Ti5Cu6Al (space group Immm), -0.8% biaxial strain in the (010) plane by PBEsol → magnetic moment per atom 0.3 μB/atom
Cs2FeF6 (space group P-3m1), spins ferromagnetic by HSE06 → maximum atom-resolved spin moment 3.637 μB
TiO (space group Fm-3m) by PBEsol → enthalpy of formation -2.4 eV per atom; vs expt.: formation enthalpy -519 kJ/mol (cubic, 298 K)
Ca6AlSnO2 (space group Fm-3m), +3% biaxial strain in the (001) plane, other dimensions held by PET-MAD-S 1.6 (machine-learned potential) → E_strain 15.13 meV/atom, average in-plane stress (tensile positive) 3.336 GPa
NbNi3 (space group R-3m) by SOGGA11 → V/N 13 Å³ per atom; vs expt.: NbNi3 (Pmmn): volume 12.44 Å³/atom (diffraction)
TiNiSi-type TiPtGe by LDA → DOS within ~0.4 eV of EF 0.487 states/eV per atom
Au2AlGaSe4 (space group I222) by GW (G0W0 from HSE06) → calculated bandgap energy 1.7 eV
Hf2RuPdP2 (space group P-4m2) by PBEsol → calculated Eg^dir 0.797 eV
ScZn3AlO6 (space group R3m), at 3 GPa by PBEsol → conduction-band effective mass 0.33 mₑ
La4PdPt3Si4 (space group P1), P1 order by r²SCAN → mass density 8.452 g/cc, average distance from each atom to its closest neighbor 2.694 Å, length of lattice vector a 7.904 Å, unit-cell edge length b 8.553 Å, cell length c 8.554 Å
yttrium oxytungstate (Y2WO6) (space group C2/m) by r²SCAN → V/N 13 Å³ per atom; vs expt.: Y2WO6 (P212121): volume 13.01 Å³/atom (diffraction)
Ca2ScVO6 (space group P4/mmm) by r²SCAN → mass density 3.783 g/cc, average distance from each atom to its closest neighbor 2.048 Å, length of lattice vector a 3.931 Å, cell length c 7.729 Å, average of the 6 shortest interatomic distances from the V site 1.902 Å
CuIrCl6 (space group C2/m) by optPBE-vdW (remark: doubtful: it includes the strain energy of another functional's geometry) → enthalpy of formation -0.6 eV per atom
Sc3TiSn2N2 (space group P3m1), -1.6% biaxial strain in the (0001) plane by r²SCAN → DOS within ~0.2 eV of EF 0.368 states/eV per atom, E_strain 7.489 meV/atom, average in-plane stress (tensile positive) -4.807 GPa
SrMnTeO6 (space group P312) by r²SCAN → conduction-band effective mass 1.05 mₑ
YScTl2Se4 (space group P1) by r²SCAN → V/N 28 Å³ per atom